DFT results

| crystal | symmetry | case | theory | result | observed |
|---|---|---|---|---|---|
| C14 ScFe2 | P63/mmc | +2% biaxial strain in the (0001) plane | TPSS | calculated Eg 0.00 eV | - |
| GaInO₃ | R-3c, rhombohedral | - | LDA (VWN) | calculated Eg 1.15 eV | GaInO3 (β-Ga2O3 type, C2/m): band gap = 3.3 eV (approximate) |
| Pb2In2Se5 | P-3m1 | on the lattice of Pb2Bi2Se5 | rev-vdW-DF2 | mean nearest-neighbour distance 2.926 Å; avg. NN distance at the In site (6 neighbors) 2.898 Å | - |
| Pb₄SSe₂Te | Pmm2, orthorhombic | - | GFN1-xTB (tight binding) | lowest optical-branch frequency at the BZ center (negative for an imaginary mode) 28.52 cm-1 | - |
| rock-salt LaTe | Fm-3m | - | PET-OMat-S (machine-learned potential) | V/N 34.1 Å^3/atom | volume = 32.91 Å³/atom (diffraction) |
| α-GeS | - | -2% uniaxial strain along [001] | rev-vdW-DF2 | elastic strain energy 0.822 meV/atom; applied uniaxial stress (σ > 0 for tension) -0.560 GPa | - |
| CdSeSnTe | R3m, rhombohedral | - | PET-OMAD-S (machine-learned potential) | C44 21.05 GPa; Poisson's ratio from the Hill-averaged bulk and shear moduli 0.360; aggregate compressional wave velocity VP 3.267 km/s; speed of sound (shear waves, polycrystal) 1.527 km/s; Debye temperature ΘD from the average sound velocity 171.6 K | - |
| KLaSiS4 | P21/m | +2.4% biaxial strain in the (001) plane, other dimensions held | PET-OMat-S (machine-learned potential) | elastic strain energy 5.717 meV/atom; average in-plane stress (tensile positive) 1.335 GPa | - |
| ordered Sn₀.₄₃₇₅Si₀.₅₆₂₅ | R3m, rhombohedral | -3% biaxial strain in the (0001) plane | GGA-PBEsol | V/N 24.9 Å^3/atom | - |
| AlAsIn₂Sb₂ | Imm2, orthorhombic | -1.5% biaxial strain in the (001) plane | SevenNet-0 (machine-learned potential) | V/N 31.3 Å^3/atom | - |
| MgO₆Sr₂W | I4/m, tetragonal | +0.8% uniaxial strain along [001] | GGA-PBE | me* 1.30 m_0 | - |
| BiGeScTe₄ | I-4m2, tetragonal | +3% uniaxial strain along [001], other dimensions held | PET-MAD-S 1.6 (machine-learned potential) | elastic strain energy 7.090 meV/atom; applied uniaxial stress (σ > 0 for tension) 2.230 GPa | - |
| NbWO4 | P21/c | +3% shear strain between [010] and [001] | GGA-PBE | electronic DOS in a window of about ±0.4 eV centered on the Fermi energy 0.934 states/eV per atom; elastic strain energy 1.424 meV/atom; shear stress component 1.492 GPa | - |
| SnGe3Se4 | C2/m | -1% biaxial strain in the (001) plane | r²SCAN | elastic strain energy 1.961 meV/atom; average in-plane stress (tensile positive) -1.271 GPa | - |
| BTaC2 | P63mc | - | PET-OMat-S (machine-learned potential) | lowest optical-branch frequency at the BZ center (negative for an imaginary mode) -134.6 cm-1 | - |
| Ag₂AlGaO₄ | P-3m1, trigonal | - | GGA-PBEsol | V/N 11.4 Å^3/atom | - |